PtS in P42/mmc, -1% biaxial strain in the (001) plane by GFN1-xTB (tight binding) (remark: doubtful: it relaxed to a cell whose proportions differ from the given one's by over 8%) => cell volume per atom 18.5 Å³ per atom [expt.: unstrained PtS (P42/mmc): volume = 18.36 Å³/atom (diffraction)]
trigonal Al2BN3 in P3m1, no. 156, at 6 GPa by DFT (PBE) (remark: doubtful) => electron band mass 0.68 m_e
In2SeS, isolated sheet by DFT (PBE) => theoretical VBM–CBM gap 1.51 eV
monoclinic Mg6O5S in P2/m, no. 10, -0.75% uniaxial strain along [010] by MACE-MPA-0 (machine-learned potential) => cell volume per atom 10.9 Å³ per atom